First-principles data

With DFT (r2SCAN), we obtain for tetragonal LiLuCl4 (space group #88) (+2.4% biaxial strain in the (100) plane, other dimensions held) a CBM effective mass of 1.99 m₀.
Calculations on Ti3V2Hf3 (space group Immm) (at 12 GPa) with DFT (r2SCAN) yield a calculated band gap of 0.00 eV.
Calculations on rhombohedral InGa4As3P2 (space group #160) with hybrid DFT (HSE06) yield a calculated smallest valence-to-conduction band gap at the same k-point of 1.043 eV.
Calculations on monoclinic Li3VO4 (space group #13) (-1% uniaxial strain along [010]) with DFT (PBEsol) yield a harmonic average of the effective mass of holes over crystal directions of 1.364 m₀, an E_strained − E_unstrained of 0.574 meV/atom and an axial stress under uniaxial loading (tensile positive) of -1.774 GPa.
Calculations on Ag2InSbSe4 (space group I-4m2) (+0.5% biaxial strain in the (001) plane) with hybrid DFT (HSE06) yield an average DOS within approximately ±0.2 eV of the Fermi level of 0.162 states/eV per atom.
Calculations on RuCoCuAl (space group P4mm) with rMS-RPBEl (remark: doubtful: it includes the strain energy of another functional's geometry) yield a ΔEf of -0.09 eV atom⁻¹.
Calculations on SrNbF6 (space group Fm-3m) with SOGGA yield a cell volume per atom of 20.9 A^3/atom.
With DFT (PBEsol), we obtain for Pd10SeS7 (space group P1) (+1% uniaxial strain along [010]) an average DOS within approximately ±0.4 eV of the Fermi level of 0.427 states/eV per atom, an E_strained − E_unstrained of 0.457 meV/atom and an axial stress under uniaxial loading (tensile positive) of 0.887 GPa.
With hybrid DFT (HSE06), we obtain for orthorhombic Al3In3P2N3Sb (space group #25) (+1% biaxial strain in the (100) plane) an average DOS within approximately ±0.4 eV of the Fermi level of 0.159 states/eV per atom.
With PBEsol+SOC, we obtain for antiperovskite Co4N an average DOS within approximately ±0.2 eV of the Fermi level of 1.373 states/eV per atom, a largest atomic spin magnetic moment of 1.914 μB and a magnitude of the largest atomic orbital magnetic moment of 0.149 μB. When Co4N (Pm-3m) is measured, the ordered moment is 1.43 μB (film, for Co, 300 K, XMCD).
Calculations on trigonal ordered GaSe0.625S0.375 (space group #156) (at 1 GPa) with GW (G0W0@r2SCAN) yield a calculated smallest valence-to-conduction band gap at the same k-point of 2.337 eV.
With MS-PBEl, we obtain for monoclinic Sn6S2PoTe3 (space group #12) (remark: doubtful: it includes the strain energy of another functional's geometry) a ΔEf of -0.21 eV atom⁻¹.
Calculations on rhombohedral GaAl2B2P5 (space group #160) (on the lattice of GaAl2B2As5) with hybrid DFT (HSE06) yield a calculated band gap of 1.57 eV.
Calculations on orthorhombic CO2 (space group #60) (at 2 GPa) with vdW-DF3-opt2 yield a lowest zone-centre optic mode frequency (negative when imaginary) of -32.83 1/cm.
Calculations on monoclinic NbPt2Se6 (space group #12) with rSCAN (remark: doubtful: it includes the strain energy of another functional's geometry) yield a ΔEf of -0.52 eV atom⁻¹.
With PET-OMat-S (machine-learned potential), we obtain for trigonal In2Ga3Al3As8 (space group #156) (remark: without LO-TO splitting) a highest optical phonon frequency at Γ of 352 1/cm.
Calculations on tetragonal VMn2Si (space group #123) with DFT (LDA) yield an average DOS within approximately ±0.2 eV of the Fermi level of 0.952 states/eV per atom, an average electron speed at the Fermi level of 2.391 10⁵ m/s, a spin polarization near the Fermi level of -11.87 % and a largest atomic spin magnetic moment of 0.185 μB.
Calculations on triclinic PtPdSe3S (space group #1) with HSE06+D3(BJ) (remark: doubtful: the cells may differ in a second way, such as a distortion that only some of them made, so their differences needn't come from the stated change) yield a calculated band gap of 0.40 eV.
Calculations on rhombohedral RbScTe2 (space group #166) with DFT (LDA) (remark: without LO-TO splitting) yield a highest optical phonon frequency at Γ of 240 1/cm.
Calculations on tetragonal LaRhGa4Si2 (space group #123) with DFT (PBEsol) yield a bulk elastic modulus of 102 GPa.
Calculations on tetragonal TmMn2Ge2 (space group #139) (+3% biaxial strain in the (110) plane, other dimensions held) with hybrid DFT (HSE06) yield a calculated band gap of 0.00 eV.
With PET-OMat-S (machine-learned potential), we obtain for trigonal MgHg2SSe2 (space group #156) a cell volume per atom of 22.5 A^3/atom.
Calculations on hexagonal Zr2SiC (space group #194) with DFT (LDA) yield a cell volume per atom of 15.6 A^3/atom.
With vdW-DF-cx, we obtain for Ti2W2Co2NiPt (space group Cmmm) (remark: doubtful: it includes the strain energy of another functional's geometry) a ΔEf of -0.24 eV atom⁻¹.